DFT results

With r2SCAN, we obtain for CaMgSc2O5 in Cmcm a volume of 11.4 Å³/atom.
With r2SCAN+D4, we obtain for Ag2ZnBr4 in Fddd a volume of 28.2 Å³/atom.
With r2SCAN, we obtain for ordered Na0.5Li0.5Cl in R-3m a volume of 19.3 Å³/atom.
Calculations on TmCuGa3 in I4mm with r2SCAN yield a volume of 17.2 Å³/atom.
With r2SCAN+rVV10, we obtain for zinc-blende CuCl in F-43m a volume of 18.9 Å³/atom. Measurements on it find a volume of 19.90 Å³/atom (diffraction).
Calculations on SrAgSF in P4/nmm with r2SCAN yield a volume of 18.8 Å³/atom.
Calculations on GaAlSeS2 in P-3m1 with optB86b-vdW yield a volume of 21.3 Å³/atom.
Calculations on TlAlSe2 in I-4m2 with HSE06+D3 yield a volume of 24.9 Å³/atom.
With r2SCAN+rVV10, we obtain for PdNb2Se6 in C2/m a volume of 22.8 Å³/atom.
Calculations on Na2ZrI6 in R-3 with r2SCAN+rVV10 yield a volume of 37.7 Å³/atom.
Calculations on ordered Cs0.5Li1.5Pt3 in P-62m with PBE yield a volume of 20.2 Å³/atom.
Calculations on K2B4N4S in P63/mmc with r2SCAN yield a volume of 17.1 Å³/atom.
With r2SCAN, we obtain for Na3BaAcO4 in Cm a volume of 18.2 Å³/atom.
Calculations on Yb3PtN in Pm-3m with r2SCAN+rVV10 yield a volume of 19.7 Å³/atom.
With r2SCAN+rVV10, we obtain for SrCoN in Cmcm a volume of 17.5 Å³/atom.
With r2SCAN+D4, we obtain for ZnW2O2S5 in C2 a volume of 24.3 Å³/atom.
With r2SCAN, we obtain for K(PF6)Kr in F-43m a volume of 19.4 Å³/atom.
With r2SCAN, we obtain for LaRh3B2 in P6/mmm a volume of 13.6 Å³/atom. As measured, it has a volume of 13.63 Å³/atom (diffraction).
With r2SCAN, we obtain for Lu2Te3 in R-3 a volume of 33.9 Å³/atom.
Calculations on Ba2Rh in Fm-3m with r2SCAN+rVV10 yield a volume of 34.4 Å³/atom.
With r2SCAN+rVV10, we obtain for SrAl2Ge2 in P-3m1 a volume of 22.9 Å³/atom.
With r2SCAN, we obtain for Ni2SbTe2 in P6_3mc a volume of 21.4 Å³/atom. In the lab, Ni2SbTe2 (P63/mmc) shows a volume of 20.75 Å³/atom (diffraction).
With r2SCAN, we obtain for cubic CsSrBr3 in Pm-3m a volume of 42.5 Å³/atom.
Calculations on TbCoSn2 in Cmcm with r2SCAN yield a volume of 21.9 Å³/atom.
Calculations on BaLu3Ir4 in P4/mmm with r2SCAN yield a volume of 20.1 Å³/atom.
With r2SCAN+rVV10, we obtain for Zn2GeSe4 in I-4 a volume of 23.4 Å³/atom.
With r2SCAN, we obtain for LaTi3SnBi3 in Fmmm a volume of 24.4 Å³/atom.
Calculations on Na2SnTe2 in Pnma with r2SCAN+rVV10 yield a volume of 32.8 Å³/atom.
Calculations on SrCaPt in F-43m with PBE yield a volume of 31.2 Å³/atom.
Calculations on Sc2BC2 in I4/mmm with r2SCAN yield a volume of 11.8 Å³/atom.
With PBE, we obtain for C14 Laves phase ScTc2 in P6_3/mmc a volume of 17.0 Å³/atom.
Calculations on Ga4AlAs5 in I-4 with r2SCAN+rVV10 yield a volume of 22.5 Å³/atom.